Computed values

beta-GaS (space group P6$_{3}$/mmc, No. 194) was studied in LDA (remark: of the electrons alone, at long wavelengths), where its refractive index equals 2.60 and its birefringence equals 0.286. Experiment gives GaS (P63/mmc) a refractive index of 2.715 (at 633 nm).
senarmontite (Sb$_{2}$O$_{3}$) was studied in r2SCAN+D3, where its lattice constant a equals 11.119 Å. Experimentally, it has a = 11.152 Å (senarmontite, cubic, 299 K).
K$_{4}$Si$_{23}$ clathrate was studied in r2SCAN+D3, where its volume equals 20 Å³/atom. In the lab, K4Si23 (Pm-3n) shows a volume of 20.24 Å³/atom (diffraction).
zinc-blende CdTe (space group F-43m) was studied in revPBE+D3, where its highest phonon at Γ with LO-TO splitting equals 167 cm⁻¹ and its LO phonon at Γ equals 167 cm⁻¹. As measured, it has a zone-centre LO phonon of 21.1 meV (bulk).
Within HSE06, Br5 Rb1 Sn2 (space group I4/mcm, No. 140) is found to have a lattice constant a of 8.542 Å and a lattice constant c of 15.319 Å. Experimentally, it has a = 8.433, c = 14.735 Å (tetragonal, (NH4)Pb2Br5 type, 295 K, neutron powder diffraction).
Within LDA, I5 La1 O16 V1 (space group P2$_{1}$/c, No. 14) is found to have a net moment of 0.0 μB/atom.
Within rev-vdW-DF2, B6 Eu1 (space group Pm-3m, No. 221) is found to have a lattice constant a of 4.140 Å. Experiment gives it a = 4.178 Å (CaB6 type, varies with boron content).
spinel MnFe$_{2}$O$_{4}$ (space group Fd-3m, No. 227) was studied in HSEsol, where its spin moment of Mn equals 3.90 μB and its spin moment of Fe equals 4.00 μB. Experiment gives MnFe2O4 (Fd-3m) an ordered moment of 4.6 μB (spinel, powder, for Mn, 4.2 K, mean over tetrahedral A site, about 81% Mn, rest Fe, neutron diffraction) and an ordered moment of 3.78 μB (spinel, for Fe, 300 K, octahedral B-site average, about 90% Fe, rest Mn, neutron diffraction).
Fe2CoGa (space group F-43m) was studied in r2SCAN, where its energy of formation equals -0.1 eV/atom.
L12 ScAl$_{3}$ (space group Pm-3m, No. 221) was studied in rVV10, where its isotropic shear modulus equals 72.2 GPa, its isotropic Young's modulus equals 170 GPa, its isotropic Poisson's ratio equals 0.180, its elastic constant C11 equals 182 GPa, its elastic constant C12 equals 41.7 GPa and its elastic constant C13 equals 41.7 GPa. When it is measured, the shear modulus is 68 GPa, the Young's modulus is 164.2 GPa (polycrystal, ultrasonic pulse echo) and the Poisson's ratio is 0.201.
Within revTPSS, C15 YIr2 (space group Fd-3m) is found to have an energy of formation of -0.7 eV/atom. Experimentally, it has a formation enthalpy of -178.2 kJ/mol (powder, direct synthesis calorimetry at 1473 K).
Within revTPSS, OsO2 (space group P42/mnm) is found to have a volume of 11 Å³/atom. Measurements on OsO2 (P42/mnm) find a volume of 10.75 Å³/atom (diffraction).